## monoclinic AsO5V (P2_1/c, no. 14)
HSE06 results
calculated electronic band gap: 3.98 eV

## Ca5Al2Sb6 (Pbam)
HSE06 results
calculated electronic band gap: 0.65 eV
experiment: optical gap = 0.65 eV (Ca5Ga2As6 type, optical absorption)

## orthorhombic BaEr2Te4 (Pnma, no. 62)
DD-r2SCANH results
remark: 4f levels left out
calculated electronic band gap: 1.65 eV

## cubic AuGaTi6 (Pm-3, no. 200)
r²SCAN results
calculated electronic band gap: 0.00 eV

## Pb16Zn4Ti4Nb7AsO48 (Cm)
r²SCAN results
calculated electronic band gap: 1.91 eV

## orthorhombic Cs2P2Si (Ibam, no. 72)
HSE06 results
calculated electronic band gap: 2.03 eV

## Ba7B4S13 (C2/c)
r²SCAN results
calculated electronic band gap: 2.80 eV

## orthorhombic SrPbO3 (Pnma)
G0W0 with spin-orbit coupling results
calculated electronic band gap: 1.56 eV
experiment: band gap = 1.76 eV (optical)

## CaBi2O6 (P-31m)
HSE06 results
calculated electronic band gap: 2.81 eV

## Ag2HgSnTe2S2 (C2)
HSE06 results
calculated electronic band gap: 0.58 eV

## orthorhombic O3SrZn2 (Immm, no. 71)
an optimally tuned hybrid with spin-orbit coupling results
calculated electronic band gap: 3.71 eV

## Li2Mn5Si5O16 (P1)
r2SCAN+U results
calculated electronic band gap: 2.74 eV

## orthorhombic Ba2O5Y2 (Pbam, no. 55)
HSE06 results
calculated electronic band gap: 4.32 eV

## orthorhombic Bi3Rb2 (Immm, no. 71)
r2SCAN+rVV10 results
calculated electronic band gap: 0.00 eV

## triclinic Cu16Mo7O32Ru (P1, no. 1)
HSE06 results
calculated electronic band gap: 1.00 eV

## SnGe7Te8 (R3m)
G0W0 with spin-orbit coupling results
calculated electronic band gap: 0.57 eV

## orthorhombic CHf3N2 (Immm, no. 71)
PBEsol results
calculated electronic band gap: 0.00 eV

## La12Ag3MgGaGe3S28 (P3), no spin
r2SCANh results
calculated electronic band gap: 2.71 eV

## orthorhombic STe2Y (Cmcm, no. 63)
r2SCAN+rVV10 results
calculated electronic band gap: 0.00 eV

## Zn3BeS4 (I-42m)
HSE06 results
calculated electronic band gap: 4.01 eV

## tetragonal ErO4P (I4_1/amd, no. 141)
DD-r2SCANH results
remark: 4f levels left out
calculated electronic band gap: 9.97 eV

## rhombohedral BiScTe3 (R3m, no. 160)
HSE06+D3 results
calculated electronic band gap: 0.74 eV

## trigonal Mg18OS18Se17Zn18 (P3m1, no. 156)
r2SCANh results
calculated electronic band gap: 2.72 eV

## CuGaGeS3 (P1), no spin
r²SCAN results
calculated electronic band gap: 1.19 eV

## monoclinic S4SiSr2 (P2_1/m, no. 11)
evGW0 results
calculated electronic band gap: 5.03 eV
experiment: band gap = 4.35 eV (monoclinic P21/m, powder, diffuse reflectance)

## Cs8Cd7In8RuF48 (Cm)
HSE06 results
calculated electronic band gap: 2.48 eV

## MnGa7Mo8O32 (Fmm2)
HSE06 results
calculated electronic band gap: 1.89 eV

## orthorhombic AlS3Y (Ama2, no. 40)
HSE06 results
calculated electronic band gap: 3.28 eV

## triclinic Ag2HfO8P2 (P-1, no. 2), no spin
r2SCANh results
calculated electronic band gap: 3.30 eV

## monoclinic O32SiTi7Zn16 (C2, no. 5)
r2SCANh results
calculated electronic band gap: 3.73 eV

## orthorhombic La3Ni2Si3 (Cmcm, no. 63)
r²SCAN results
calculated electronic band gap: 0.00 eV

## YVO4 (Cmcm)
an optimally tuned hybrid with spin-orbit coupling results
calculated electronic band gap: 5.65 eV
experiment: YVO4 (I41/amd): band gap = 3.8 eV